r2SCAN+rVV10 gives CdSnP2 chalcopyrite a mh* (ab plane) of 0.45 m_e and a c-axis hole mass mh,c of 0.31 m_e.
r2SCAN+U predicts that FeAsO4 (P-1) has a Fe 3d orbital occupancy per atom of 5.6, a Fe 3d-band center vs. VBM (occupied states) of -5.26 eV, an As 4s orbital occupancy per atom of 0.5, an As 4s-band center vs. VBM (occupied states) of -8.63 eV, an As 4p orbital occupancy per atom of 1.1 and an As 4p-band center vs. VBM (occupied states) of -4.64 eV.
DFT-HSE06 predicts that Ba6Sc2Al4O15 (#13) has a calculated minimum direct energy gap of 5.37 eV and a calculated E_gap with SO coupling of 5.38 eV.
r2SCAN+rVV10 gives CsCl-type PuTe a free-carrier plasma frequency of 2.02 eV, an rms band velocity at the Fermi level of 2.01 ×10⁵ m/s, a bulk resistivity × electron mean free path of 25.9 ×10⁻¹⁶ Ω m² and a charge-current spin polarization Pj of 100 %.
DFT-r2SCAN gives YHfPt6 (#123) a heat of formation of -1.12 eV/atom.
DFT-r2SCAN gives ThRu (Cmcm) a magnitude of CQ(Ru) of 93.2 MHz and a position of the highest-frequency peak in the ruthenium NQR spectrum of 27.1 MHz.
DFT-HSE06 gives KVO(AsO4) (#33) a calculated minimum direct energy gap of 2.93 eV.
DFT-r2SCAN gives the 193Ir Mössbauer spectrum of V2Ir5Pd (#38) a mean IS (vs. metallic Ir) of 0.69 mm/s.
DFT-r2SCAN gives HoNi2B2 (#15) a cell volume per atom of 11.8 A^3/atom. When it is measured, the volume is 12.08 Å³/atom (diffraction).
DFT-r2SCAN predicts that LaPdIn6 (#123) has a real part ε1 of the complex permittivity for 633 nm light of -2.6 and an ε2 at 633 nm of 29.
r2SCAN+rVV10 gives Y4CuTeSe2 (#10) an interband ε2 at 0.5 eV of 35, an interband ε2 at 0.75 eV of 32, an interband ε2 at 1 eV of 24, an interband ε2 at 1.25 eV of 15, an interband ε2 at 1.5 eV of 11 and an interband ε2 at 2 eV of 7.0.
DFT-r2SCAN gives KRh2P2 (I4/mmm) an electronic density of states at the Fermi level N(EF) of 0.27 per eV per atom.